Calculated properties

rhombohedral Ru₃Ni₂ in R3̄m
functional: r2SCAN meta-GGA
E_form: 0.16 eV atom⁻¹

tetragonal CrIr in P4/mmm
functional: SCAN
remark: doubtful: it includes the strain energy of another functional's geometry
E_form: -0.27 eV atom⁻¹

monoclinic C₁₀H₁₀At₂N₂Pd in C2/m
functional: rVV10
E_form: -0.11 eV atom⁻¹

trigonal TiPt₄S₄Se₆ in P3m1
functional: HSE06+D3(BJ)
remark: doubtful: it includes the strain energy of another functional's geometry
E_form: -0.63 eV atom⁻¹

LiAuF2 in R-3m
functional: RPA@r2SCAN
E_form: -1.87 eV atom⁻¹

trigonal MgTlO₆Br in P312
functional: DFT (PBEsol)
remark: doubtful: two programs disagree under PBEsol
E_form: -0.63 eV atom⁻¹

tetragonal CdSc₂O₄ in P4̄2m
functional: HSE06 hybrid DFT
E_form: -2.71 eV atom⁻¹

orthorhombic Hf₂Rh₂Zn in Immm
functional: vdW-DF-cx
E_form: -0.65 eV atom⁻¹

Cs2LiInCl6 in Fm-3m
functional: HSE06 hybrid DFT
remark: doubtful: it includes the strain energy of another functional's geometry
E_form: -1.76 eV atom⁻¹

tetragonal Ni₅CuAl₄ in P4/mmm
functional: vdW-DF-cx
remark: doubtful: it includes the strain energy of another functional's geometry
E_form: -0.54 eV atom⁻¹

rhombohedral RbYCl₂Br₂ in R3m
functional: DFT-LDA
remark: doubtful: it includes the strain energy of another functional's geometry
E_form: -2.23 eV atom⁻¹

Hf2ZrSnTe6S2 in P2/m
functional: SevenNet-l3i5 (machine-learned potential)
remark: doubtful: it includes the strain energy of another functional's geometry
E_form: -0.82 eV atom⁻¹

CrAs2Se6 in R3
functional: PET-OMat-S (machine-learned potential)
remark: doubtful: it includes the strain energy of another functional's geometry
E_form: -0.07 eV atom⁻¹

rhombohedral Ti₂VCr₂N₅ in R3m
functional: DFT (PBEsol)
E_form: -1.25 eV atom⁻¹

orthorhombic V₂FeC₂ in Cmc2₁
functional: TPSS
remark: doubtful: it includes the strain energy of another functional's geometry
E_form: -0.30 eV atom⁻¹

HgCd2S2Se in I4mm
functional: PBEsol+D3(BJ)
remark: doubtful: it includes the strain energy of another functional's geometry
E_form: -0.43 eV atom⁻¹

tetragonal Pd₂Ga in I4/mcm
functional: mBEEF
E_form: -0.60 eV atom⁻¹
measured: Pd2Ga (Pnma): formation enthalpy -193.2 kJ/mol (powder, direct synthesis calorimetry)

In2AlN2As in P3m1
functional: GAM
E_form: 0.29 eV atom⁻¹

monoclinic ordered Hf₀.₅Ti₀.₅Si₂C₃ in Cm
functional: DFT-LDA
remark: doubtful: it includes the strain energy of another functional's geometry
E_form: -0.08 eV atom⁻¹

trigonal CaPb₂Nb₃O₉ in P3̄m1
functional: MACE-MPA-0 (machine-learned potential)
E_form: -2.32 eV atom⁻¹

cubic Ca₆SnSiNF in F4̄3m
functional: r2SCAN+SOC
E_form: -1.34 eV atom⁻¹

rhombohedral Sn₃ZnS₄ in R3̄m
functional: r2SCAN meta-GGA
E_form: -0.43 eV atom⁻¹

Mo5V3 in Cmmm
functional: MACE-MPA-0 (machine-learned potential)
E_form: -0.12 eV atom⁻¹

orthorhombic As₂S₂Se in Immm
functional: PET-OMat-S (machine-learned potential)
E_form: 0.02 eV atom⁻¹